DFT results

At the r²SCAN level, the monoclinic Tb$_{2}$PdGe$_{2}$ (31-3) surface (space group C2/m, monoclinic) shows a work function of 3.53 eV.
According to r²SCAN, the triclinic HfZr$_{4}$C$_{4}$ (113) surface (space group P-1, triclinic) has a work function of 3.35 eV.
According to r²SCAN, the tetragonal MnAl$_{2}$ (001) surface (space group P4/mmm, tetragonal) has a work function of 4.18 eV.
According to r2SCAN+rVV10, the L21 Ru$_{2}$VGe (110) surface has a work function of 4.61 eV.
At the r²SCAN level, the hexagonal TbRhSn (30-32) surface (space group P-62m, hexagonal) shows a work function of 3.85 eV.
According to r²SCAN, the orthorhombic Sr$_{2}$Bi$_{3}$ (010) surface (space group Pnna, orthorhombic) has a work function of 3.40 eV.
At the r²SCAN level, the orthorhombic SrIrO$_{3}$ (210) surface shows a work function of 4.62 eV. Experiment gives SrIrO3 (orthorhombic perovskite, Pnma) a work function of 5.3 eV (film, XPS secondary electron cut-off).
At the r²SCAN level, the rhombohedral Fe$_{8}$Al (5-4-13) surface (space group R-3, rhombohedral) shows a work function of 4.07 eV.
At the LDA level, the tetragonal Zr$_{2}$Ge (101) surface (space group I4/mcm, tetragonal) shows a work function of 3.66 eV.
According to r²SCAN, the tetragonal AgCu$_{2}$SbS$_{4}$ (102) surface (space group I-42m, tetragonal) has a work function of 5.57 eV.
At the r²SCAN level, the (11-2) surface of Ti4Ta2Nb5 (space group P-1) shows a work function of 4.41 eV.
According to r²SCAN, the orthorhombic Pd$_{2}$Sb (150) surface (space group Cmc2$_{1}$, orthorhombic) has a work function of 4.68 eV.
At the r²SCAN level, the tetragonal ErZnAsSe (001) surface (space group P4/nmm, tetragonal) shows a work function of 3.45 eV.
At the r2SCAN+rVV10 level, the (001) surface of Sr3Ni2Al9 (space group Immm) (no spin) shows a work function of 2.95 eV.
According to r²SCAN, the tetragonal Ti$_{3}$Al$_{5}$ (104) surface (space group P4/mmm, tetragonal) has a work function of 4.19 eV.
According to r²SCAN, the cubic Co$_{12}$Pt$_{17}$ (100) surface (space group I-43m, cubic) has a work function of 4.97 eV.
According to r²SCAN, the tetragonal Ni$_{2}$CuIn (100) surface (space group I4/mmm, tetragonal) (no spin) has a work function of 4.49 eV.
According to r²SCAN, the monoclinic Ta$_{2}$Ni$_{7}$ (130) surface (space group C2/m, monoclinic) (no spin) has a work function of 4.55 eV.
At the r²SCAN level, the (20-21) surface of TiS (space group P63/mmc) shows a work function of 3.36 eV.
According to r²SCAN, the tetragonal Sc$_{4}$Co$_{3}$Ru (104) surface (space group P4/mmm, tetragonal) has a work function of 3.82 eV.
According to r²SCAN, the monoclinic Ni$_{3}$PdSn$_{4}$ (001) surface (space group P2$_{1}$/m, monoclinic) (no spin) has a work function of 4.28 eV.
According to r2SCAN+rVV10, the orthorhombic NaLiBi (001) surface (space group Pmmn, orthorhombic) has a work function of 2.77 eV.
At the r²SCAN level, the tetragonal NdPtSi (110) surface (space group I4$_{1}$md, tetragonal) shows a work function of 3.72 eV.
According to r²SCAN, the (201) surface of Nb2MoB2 (space group P4/mbm) has a work function of 4.40 eV.